La2PtAg3 (space group Pmm2) by r2SCAN+rVV10 -> calculated band-gap energy 0.00 eV
CuPt (space group Pm-3m) by SCAN -> calculated band-gap energy 0.00 eV
FeIr7 (space group Fm-3m), at 10 GPa by HSE06 (remark: not the ground state) -> calculated band-gap energy 0.00 eV
GeHf4InN2 (space group P-6m2) by PBEsol -> calculated band-gap energy 0.00 eV
CuO6Sn2Zn (space group R3) by PBEsol+DMFT -> calculated band-gap energy 3.06 eV
CuN2P (space group I-42d), -2.4% biaxial strain in the (110) plane, other dimensions held by HSE06 -> calculated band-gap energy 3.20 eV
SiC (space group Pnnm), at 3 GPa by WC -> calculated band-gap energy 0.27 eV; vs measured: SiC (4H, P63mc) at ambient pressure: band gap 3.25 eV (indirect)
CdZn3S2Se2 (space group Amm2) by PBEsol -> calculated band-gap energy 1.18 eV
NbRh5 (space group Cmmm), +2.4% biaxial strain in the (001) plane by HSE06 -> calculated band-gap energy 0.00 eV
As6GaInY4 (space group Cm) by MS0 -> calculated band-gap energy 0.00 eV
CdMgSe2 (space group P-4m2), -3.6% biaxial strain in the (001) plane by HSEsol -> calculated band-gap energy 2.30 eV
CdKNaO2 (space group C2/m) by PBEsol -> calculated band-gap energy 1.12 eV
As4Se5 (space group P21/m) by HSE06+D3(BJ) -> calculated band-gap energy 1.68 eV
MgO2Zn (space group P4/nmm), 2 + 2 superlattice by DSH -> calculated band-gap energy 5.07 eV; vs measured: MgO2Zn (alloy, P63mc): band gap 4.5 eV (film)
AlHfN2Y (space group C2/m) by HSEsol -> calculated band-gap energy 0.00 eV
Ga5Al2SbAs6 (space group R3m), +1% uniaxial strain along [11-20] by SOGGA11 -> calculated band-gap energy 0.00 eV